Simulation summary

At the EAM (force field) level, orthorhombic Co2PtPd in Cmmm (uniaxially strained by -2% along [001]) shows a V/N of 13 Å³ per atom.
According to HSE06@PBE, orthorhombic Al4B4N7P in Pmm2 has a theoretical minimum direct energy gap of 2.698 eV.
At the DFT-PBEsol level, cubic RuNi2Ga in Fm-3m (under 12 GPa) shows a net magnetization of 0.3 μB per atom.
According to DFT-PBEsol, tetragonal LaYAl2O6 in I-42m (uniaxially strained by +2.4% along [110]) has a strain energy of 4.464 meV/atom and a uniaxial stress (tension positive) of 5.662 GPa.
At the rVV10 level, monoclinic Ge4STeSe2 in Pm (biaxial ε_∥ = -1.5%, (001) plane) shows a strain energy of 3.160 meV/atom and an average of the two in-plane principal stresses (tension taken as positive) of -1.347 GPa.
According to HSE06@PBE, tetragonal Ga4NPAs2 in I-4 (biaxial ε_∥ = +2%, (001) plane) has a theoretical minimum direct energy gap of 0.954 eV.
At the DFT-PBEsol level, Mn2Te3 in R-3c (+1.6% biaxial strain in the (0001) plane) shows a theoretical band gap of 0.0 eV.
Experiment gives unstrained FeAsS (P21/c) a volume of 14.62 Å³/atom (diffraction). At the DFT-PBE level, arsenopyrite (FeAsS) (biaxial ε_∥ = -1.5%, (100) plane) (remark: doubtful) shows a V/N of 14 Å³ per atom.
At the GLLB-SC level, vacancy-ordered double perovskite Cs2TeCl6 shows an electron effective mass of 0.80 m0.
According to DFT-PBEsol, tetragonal Li2GeWO6 in P4/m has a V/N of 10 Å³ per atom.
According to DFT-PBE, trigonal CdZn2O3 in P3m1 (biaxial ε_∥ = +1%, (0001) plane) has a length of lattice vector a of 3.406 Å, a lattice parameter c of 16.55 Å, a calculated density of 5.814 g/cm^3, an average nearest-neighbor distance ⟨d_NN⟩ of 2.026 Å, a smallest first-neighbour distance of cadmium of 2.169 Å and a longest Cd–X distance (X = first-shell neighbor) of 2.235 Å.
At the DFT-PBEsol level, hexagonal MoCo9 in P-6m2 (biaxial ε_∥ = -0.8%, (0001) plane) shows a net magnetization of 1.3 μB per atom.